formula; symmetry; case; functional; remark; result; measured
potassium nickel(IV) periodate; P312; -; GGA-PBE; -; "density 3.93 g/cm3; formation energy with respect to competing phases 12 meV per atom; cohesion energy 3.59 eV atom⁻¹"; -
SCl6; I-4; -; r²SCAN+D4; -; magnetization M 0.00 μB/atom; -
barium cadmium oxide (Ba2CdO3); Pnma; -; r²SCAN; -; V/N 18.1 Å^3/atom; -
TlSbO3; R-3; -; optB86b-vdW; -; calculated E_gap 2.40 eV; -
Mn4Al intermetallic; P4_12_12; -; r²SCAN; -; V/N 13.7 Å^3/atom; -
BaXeF8; P1; -; r²SCAN; -; "density 4.55 g/cm3; cohesion energy 2.66 eV atom⁻¹"; -
potassium barium arsenide (KBaAs); P6_3/mmc; -; optB86b-vdW; -; "density 4.28 g/cm3; formation energy with respect to competing phases -55 meV per atom"; -
magnesium gold fluoride (MgAuF7); Imma; -; r²SCAN; -; "ΔE for F2 release 1.11 eV per molecule; mass loss as F2 in the first decomposition step 10.7 %"; -
silver nickel cobalt fluoride (AgNiCoF6); Cccm; -; r²SCAN+U; -; calculated minimum direct band gap 1.37 eV; -
Th2O2NH; P-4m2; -; r²SCAN; -; bulk modulus 173 GPa; -
Cs2Rb2PtAg2 intermetallic; I2_12_12_1; -; r²SCAN; -; V/N 42.5 Å^3/atom; -
magnesium zinc antimonide (MgZnSb); Pnma; -; GGA-PBE; -; "density 5.15 g/cm3; formation energy with respect to competing phases 98 meV per atom; cohesion energy 1.89 eV atom⁻¹; DOS at the Fermi level 0.23 per eV per atom"; -
rubidium yttrium telluride (RbY2Te5); Fmm2; -; r²SCAN+rVV10; the magnetic order is undecided; "maximum local magnetic moment 0.20 μB; magnetisation μ_0M 0.00 T; magnitude of the spin polarisation of the Fermi-level density of states 0.0 %; E(lowest non-FM order) − E(FM) -3 meV per magnetic atom"; -
dilithium disulfide; I4/mcm; -; r²SCANh; -; V/N 20.6 Å^3/atom; -
YbNi; Pnma; -; r²SCAN; the magnetic order is undecided; "maximum local magnetic moment 0.33 μB; magnetisation μ_0M 0.00 T; magnitude of the spin polarisation of the Fermi-level density of states 0.0 %; E(lowest non-FM order) − E(FM) -2 meV per magnetic atom"; -
cesium iron oxide (Cs13Fe2O5); P2; -; r²SCAN; -; magnetization M 0.01 μB/atom; -
potassium cobalt oxide (K2CoO3); Cmcm; transition: Néel; r²SCAN+U fit to orders, mean field; -; T_N^MF (total-energy mapping) 147 K; -
sodium calcium orthosilicate; Pc; -; r²SCAN; -; V/N 14.2 Å^3/atom; Na2CaSiO4 (P213): volume 13.08 Å³/atom (diffraction)
rubidium dysprosium copper selenide (RbDy2CuSe4); Cmcm; -; HSE06; 4f levels left out; calculated minimum direct band gap 1.94 eV; -
MnSbF8; C2/c; -; r²SCAN+U+rVV10; -; V/N 12.8 Å^3/atom; -
CsThBrCl4; P2_1/c; -; r²SCAN+rVV10; -; V/N 34.3 Å^3/atom; -
CsOH·2H2O; I4mm; -; r²SCAN+rVV10; -; "density 3.21 g/cm3; formation energy with respect to competing phases 17 meV per atom; cohesion energy 3.58 eV atom⁻¹"; -
Fe2GeN3; Imm2; -; r²SCAN; -; magnetization M 0.00 μB/atom; -
iron gold fluoride (Fe2AuF3); C2; -; r²SCAN; -; "density 5.50 g/cm3; formation energy with respect to competing phases 418 meV per atom; cohesion energy 3.92 eV atom⁻¹"; -
MgAlBO4; Pnma; -; HSE06; -; calculated E_gap 8.25 eV; -
CuAlSnSe4; P222; -; HSEsol; -; V/N 24.2 Å^3/atom; -
ThMnSbN; P4/nmm; -; r²SCAN; -; magnetization M 0.00 μB/atom; -
protactinium tantalum oxide (PaTaO5); Pmma; -; r²SCAN; -; heat of formation -3.45 eV atom⁻¹; -
BWO; Aea2; without spin polarization; r²SCAN; -; "density 9.23 g/cm3; cohesion energy 5.13 eV atom⁻¹"; Bi2WO6 (Pca21): density 9.5 g/cm³
CdSb2O6; P-31m; -; derived from r²SCAN and from AFQMC on cohesion (with the RPA's size correction); -; AFQMC cohesive energy density 0.319 eV/Å³; -
Ba2NdBiO6; P21/c; -; r²SCAN; -; "density 7.19 g/cm3; formation energy with respect to competing phases -70 meV per atom"; -
2H-LiNbS2; P6_3/mmc; -; r²SCAN+rVV10; -; "density 4.34 g/cm3; formation energy with respect to competing phases -66 meV per atom; cohesion energy 5.16 eV atom⁻¹"; -